Compound & Space group & System & Functional & Remark & Result & observed \\
\hline
CsKSnF6 & P3m1 & - & DFT-PBEsol & - & density 4.266 g/cm3; mean nearest-neighbour distance 2.195 Å; unit-cell edge length a 6.122 Å; c 4.854 Å; mean distance between the potassium site and the 12 closest atoms 3.083 Å & - \\
CaZnZr2O6 & P4/mmm & - & DFT-PBEsol & - & density 4.671 g/cm3; mean nearest-neighbour distance 2.207 Å; unit-cell edge length a 4.085 Å; c 8.180 Å; mean distance between the zirconium site and the 6 closest atoms 2.044 Å & - \\
GaScY$_2$N$_4$ & Cm, No. 8 & - & PET-OMAD-S+D3(BJ) (machine-learned potential) & doubtful: the cell is unstable against strain in DFT & Voigt–Reuss–Hill shear modulus 86.54 GPa; aggregate Young's modulus Y (VRH) 222.1 GPa; Poisson's ratio (Voigt–Reuss–Hill average) 0.283; longitudinal sound velocity v$_l$ (polycrystalline) 6.947 km/s; polycrystalline shear wave velocity 3.822 km/s; Debye temperature from elastic constants 550.8 K & - \\
InGaAlSb3 & P3m1 & - & PET-OMAD-S (machine-learned potential) & - & B$_0$ 47 GPa & - \\
BiCsF$_6$ & R$\bar{3}$, No. 148 & under biaxial strain of +0.5% in the (0001) plane & HSE06@PBE & - & calculated minimum vertical band gap 5.073 eV & - \\
Ni$_2$Pt$_4$Ge$_3$ & Amm2, No. 38 & - & PET-OMat-S (machine-learned potential) & - & heat of formation -0.31 eV/atom & - \\
CuCo$_5$ & P$\bar{6}$m2, No. 187 & under biaxial strain of -3% in the (0001) plane & DFT-PBE & - & calculated VBM–CBM gap 0.00 eV & - \\
Fe2CoNi & R-3m & - & vdW-DF-cx & - & magnetic moment 1.66 μB per atom & - \\
A15 Cr3Pt & Pm-3n & started as Pm-3n & DFT (r2SCAN) & - & atomic volume 12.4 Å³/atom & volume 13.03 Å³/atom (diffraction) \\
Nb$_2$Zr & I4/mmm, No. 139 & - & DFT-PBE & - & atomic volume 19.9 Å³/atom & - \\
KSbO$_3$ & R$\bar{3}$, No. 148 & - & hybrid DFT (HSE06) & - & calculated VBM–CBM gap 4.47 eV & - \\
Ti$_3$Nb$_5$N$_8$ & P2/m, No. 10 & - & DFT-PBEsol & - & smallest first-neighbour distance of niobium 2.164 Å; maximum first-shell bond length around niobium 2.215 Å & - \\
NiPdPtFe & Pmmm, No. 47 & under biaxial strain of +1% in the (001) plane & MACE-MPA-0 (machine-learned potential) & - & atomic volume 13.8 Å³/atom & - \\
CoRuSi$_2$ & P4/mmm, No. 123 & under biaxial strain of +1.5% in the (001) plane & SevenNet-l3i5 (machine-learned potential) & - & atomic volume 12.1 Å³/atom & - \\
HgZnSn2O6 & R3 & +1.2% biaxial strain in the (0001) plane & HSE06@PBE & - & calculated minimum vertical band gap 1.980 eV & - \\
Bi4MnO8 & P63mc & - & PBE+U & - & unit-cell edge length a 6.891 Å; c 10.73 Å & - \\
AlGaNSb & P3m1, No. 156 & - & DFT-PBEsol & - & heat of formation 0.03 eV/atom & - \\
Ta$_2$Pt$_3$Se$_8$ & Pbam, No. 55 & under biaxial strain of -3% in the (001) plane & PBE0@PBE & - & calculated VBM–CBM gap 1.77 eV & - \\
Ca3Fe2O6 & I4/mmm & - & DFT (LDA) & doubtful & magnetic moment 0.48 μB per atom & - \\
Ti2CS2 & I4/mmm & - & PBE+D3(BJ) & doubtful & electronic density of states near the Fermi level (within about 0.2 eV) 0.250 states/eV per atom & - \\
SnSi$_3$C$_2$Ge$_2$ & P3m1, No. 156 & under biaxial strain of -1% in the (0001) plane & PET-MAD-S 1.6 (machine-learned potential) & - & strain energy 2.339 meV atom⁻¹; mean in-plane stress σ$_∥$ (positive = tensile) -2.261 GPa & - \\
InGaTe2 & I4/mcm & +0.8% uniaxial strain along [001] & DFT-PBEsol & - & strain energy 0.325 meV atom⁻¹; σ (uniaxial, tension positive) 0.486 GPa & - \\
Ga$_3$P$_2$As & P3m1, No. 156 & same cell size and shape as In$_3$P$_2$As & DFT-PBEsol & - & Voigt–Reuss–Hill shear modulus 33.22 GPa; aggregate Young's modulus Y (VRH) 65.46 GPa; elastic stiffness c11 66.64 GPa; elastic stiffness c12 -0.20 GPa; elastic stiffness c13 -3.08 GPa; elastic stiffness c33 70.18 GPa & - \\
ZrAl$_2$CaO$_6$ & R32, No. 155 & - & HSE06@PBE & - & calculated VBM–CBM gap 5.68 eV & - \\
ZnPbTe$_2$ & P$\bar{4}$m2, No. 115 & - & MACE-MPA-0 (machine-learned potential) & without LO-TO splitting & highest Γ-point phonon frequency 141 cm-1 & - \\
HfTiCN & R3m, No. 160 & strained +1.5% in shear between [1$\bar{1}$00] and [0001] & WC & - & electronic density of states near the Fermi level (within about 0.2 eV) 0.299 states/eV per atom; Fermi velocity averaged over the Fermi surface 6.670 10⁵ m/s; strain energy 1.544 meV atom⁻¹; shear stress 3.047 GPa & - \\
HfZrPb$_2$O$_6$ & Pmm2, No. 25 & under biaxial strain of -1% in the (001) plane & rSCAN & - & calculated minimum vertical band gap 3.057 eV & - \\
AlGa$_3$P$_3$As & Cm, No. 8 & under biaxial strain of -1.5% in the (010) plane & HSE06@PBE & - & calculated VBM–CBM gap 1.92 eV & - \\
hcp Ru & P6$_3$/mmc, No. 194 & - & DFT-PBE & doubtful & N(E$_F$) 0.821 states/eV per atom & - \\
ZrSi7C8 & P3m1 & - & GFN1-xTB (tight binding) & - & hole effective mass m$_h$* harmonically averaged over directions 1.264 m0 & - \\
AlAg & R$\bar{3}$m, No. 166 & - & DFT (LDA) & - & atomic volume 15.6 Å³/atom & - \\
SnSiO$_4$ & P2, No. 3 & under 3 GPa & DFT-PBEsol & - & atomic volume 12.9 Å³/atom & - \\